First-principles data

[PET-OMat-S (machine-learned potential)] HfTaSSe3 [P3m1] (remark: doubtful: it includes the strain energy of another functional's geometry): ΔH_f = -1.09 eV/atom
[PW91] Ca2Sb [I4/mmm]: atomic volume = 31.7 Å³/atom; vs measured: Ca2Sb (I4mm): volume 30.04 Å³/atom (diffraction)